Q: What does r²SCAN give for the (11-20) surface of Hf4GaGeC2 (P-6m2) (6.5 Å film)?
A: The workfunction is 3.32 eV.

Q: What does r²SCAN give for the (11$\bar{2}$0) surface of TlCdAsBr$_6$ (#149) (3.5 Å film)?
A: The ⟨d$_{NN}$⟩ is 2.590 Å, the distance between the top and bottom atomic planes of the slab is 3.479 Å and the minimum interatomic distance is 2.396 Å.

Task: estimate the HSE06 result for the point defect As$_{N}^{0}$ in In$_4$NP$_2$As (#6) (32-atom cell).
Answer: theoretical energy separation between the highest filled and lowest empty states 0.035 eV

Task: estimate the r²SCAN0 result for the point defect Li$_{Cr}^{0}$ in NaLi$_2$CrO$_4$ (#121) (32-atom cell) (remark: doubtful).
Answer: theoretical largest spacing between adjacent energy levels near the Fermi level 1.892 eV

Q: What does PBEsol give for the point defect P$_{O}$ (3-fold site) in Zn$_2$SnO$_4$ (#65) (1 in 16)?
A: The energy of substitution is 4.14 eV.

Task: estimate the r²SCAN+rVV10 result for the point defect V$_{O}^{0}$ (site 3 of 4) in BaLaNiBiO$_6$ (#8) (30-atom cell).
Answer: highest spin magnetic moment among all atomic sites 1.612 μB

Task: estimate the HSE06 result for Y$_5$Ge$_3$ (#193).
Answer: electronic DOS in a window of about ±0.4 eV centered on the Fermi energy 0.395 states/eV per atom

Q: What does rigid-ion Morse (force field) give for alpha-quartz GeO$_2$ (#152)?
A: The atomic volume is 16.6 Å³ per atom.
When it is measured, the volume is 13.54 Å³/atom (298 K, diffraction).

Task: estimate the PBEsol result for Sr2CoCuP2 (P-6m2).
Answer: Debye temperature from elastic constants 358.4 K

Q: What does LDA give for the point defect S$_{Ge}^{0}$ in Y$_8$Ge$_3$PS$_4$ (#166) (32-atom cell, from the pure elements) (remark: doubtful: it includes the strain energy of another functional's geometry)?
A: The E$_{form}$ is -2.67 eV.

Task: estimate the MACE-MPA-0 (machine-learned potential) result for the point defect Ag$_{Ni}$ (12-fold site) in Ca$_3$Ni$_7$B$_2$ (#12) (1 in 21).
Answer: energy of substitution 1.06 eV

Q: What does HSE06 give for the (010) surface of Pb$_5$S$_2$SeTe$_2$ (#44) (9.3 Å film)?
A: The theoretical band gap is 1.31 eV.

Q: What does HISS give for the (001) surface of CrRh$_2$Te$_4$ (#12) (5.9 Å film) (remark: doubtful: it includes the strain energy of another functional's geometry)?
A: The surface energy σ is 1.33 J/m^2.

Task: estimate the r²SCAN result for Ta$_3$Nb$_5$As$_3$P$_5$ (#8).
Answer: a 12.03 Å, b 3.380 Å and c lattice constant 13.50 Å

Q: What does r²SCAN give for Pt substituting for Fe (next to 3 Fe and 5 Si) in Fe11Si5 (Pm-3m) (1 in 22)?
A: The a is 5.631 Å, the doped-site bond distance d$_{avg}$, averaged over the 8 nearest neighbours is 2.531 Å and the relative variation of the volume per atom is 5.241 %.

Task: estimate the rev-vdW-DF2 result for Pd$_3$CuIn$_2$ (#123) (remark: doubtful: it includes the strain energy of another functional's geometry).
Answer: ΔE$_f$ -0.38 eV atom⁻¹

Q: What does OFR2 give for FePt (#12)?
A: The net spin moment is 1.64 μB/atom.
In experiments on FePt (L1_0, P4/mmm), the saturation moment per atom is 1.7 μB (approximate value, magnetometry).

Task: estimate the LAK result for AuInCr$_4$S$_8$ (#216).
Answer: highest spin magnetic moment among all atomic sites 3.072 μB

Task: estimate the r²SCAN+rVV10 result for the point defect V$_{Ga}^{0}$ (site 1 of 2) in MnGa$_2$O$_4$ (#82) (35-atom cell).
Answer: net spin magnetization integrated over the cell 22 μB and highest spin magnetic moment among all atomic sites 4.215 μB

Q: What does TM give for the (11$\bar{2}$0) surface of AgAlSe$_2$ (#166) (5.6 Å film)?
A: The theoretical band gap is 1.26 eV.
Experimentally, bulk AgAlSe2 (I-42d) has a band gap of 2.55 eV.

Q: What does HSE12s give for the (001) surface of NiFe (#141) (12.4 Å film) (remark: doubtful)?
A: The electronic DOS in a window of about ±0.2 eV centered on the Fermi energy is 0.228 states/eV per atom and the near-E$_F$ spin polarization is -17.01 %.

Q: What does MS-PBEl give for the (100) surface of LaOBr (P4/nmm) (12.3 Å film)?
A: The valence band maximum below the vacuum level is 5.65 eV.

Q: What does PBEsol give for the point defect V$_{Ni}^{0}$ (site 2 of 5) in NbCrNi$_{14}$ (#123) (32-atom cell)?
A: The electronic DOS in a window of about ±0.4 eV centered on the Fermi energy is 1.390 states/eV per atom, the near-E$_F$ spin polarization is -19.71 %, the net spin magnetization integrated over the cell is 6.892 μB and the highest spin magnetic moment among all atomic sites is 0.668 μB.

Task: estimate the DD-PBE0 result for InGa$_4$BAs$_6$ (#115).
Answer: theoretical largest spacing between adjacent energy levels near the Fermi level 0.656 eV and theoretical energy separation between the highest filled and lowest empty states 0.656 eV